Computed values

PuRh3 (Pm-3m) | r2SCAN | computed E_g 0.00 eV [lab value: band gap = 0 eV (AuCu3 type, metallic, no gap)]
ZnTe (zinc telluride), spin polarization neglected | r²SCAN+rVV10 | computed E_g 1.84 eV [lab value: ZnTe (F-43m): band gap = 2.26 eV (bulk)]
Au2GeHgSe2Te2 (C2) | HSE06+D3 | computed E_g 1.55 eV
Ag2GaSe4Tl (I-4) | HSE06 | computed E_g 0.62 eV
BaCu2GeS4 (P3121) | HSE06 | computed E_g 2.42 eV [lab value: band gap = 2.47 eV (powder)]
Rb2AgIn7 (P-4m2) | r2SCAN | computed E_g 0.00 eV
Cd3O4Sr (Cmmm) | HSE06 | computed E_g 1.46 eV
AgGa3P2Te2 (P-4m2) | HSE06 | computed E_g 0.97 eV
Al2OTi3 (P4_132) | r2SCAN | computed E_g 0.00 eV
Ga15CrSi16O48 (Cm) | HSE06 | computed E_g 2.95 eV
Na3ReN3 (P21/c) | HSE06 | computed E_g 2.71 eV
CsYHgSe3 (Cmcm), start: r²SCAN | GW (G₀W₀@r²SCAN) | computed E_g 2.83 eV [lab value: band gap = 2.54 eV (single crystal, (001) face, single-crystal optical absorption)]
O7TaY3 (C222_1) | HSE06 | computed E_g 5.22 eV
VO2 (C2) | HSE06 | computed E_g 1.79 eV [lab value: VO2 (monoclinic M1, P21/c): optical gap = 0.6 eV]
Cu2SSiTe2 (Cmc2_1) | HSE06 | computed E_g 0.97 eV
Ca3Ga2Ge3O12 (CGGG) (Ia-3d) | HSE06 | computed E_g 5.12 eV
InN4PZn2 (Pc) | HSE06 | computed E_g 2.96 eV
Al4HLi3O8 (P1), spin polarization neglected | r2SCAN | computed E_g 5.07 eV
Ba3Fe3Ge2NbO14 (P321) | HSE06 | computed E_g 4.06 eV
CdAl4P4Se (R3m) | DD-r²SCANH with spin-orbit coupling | computed E_g 2.47 eV
BeN2Sr2 (C2/m) | HSE06 | computed E_g 1.44 eV
La3BiO6 (C2/c) | HSE06 | computed E_g 3.65 eV
Mg3Se2Te (P-3m1) | HSE06 | computed E_g 1.19 eV
Sm2CuAs3O (Pnma) | r2SCAN (remark: 4f levels left out) | computed E_g 0.00 eV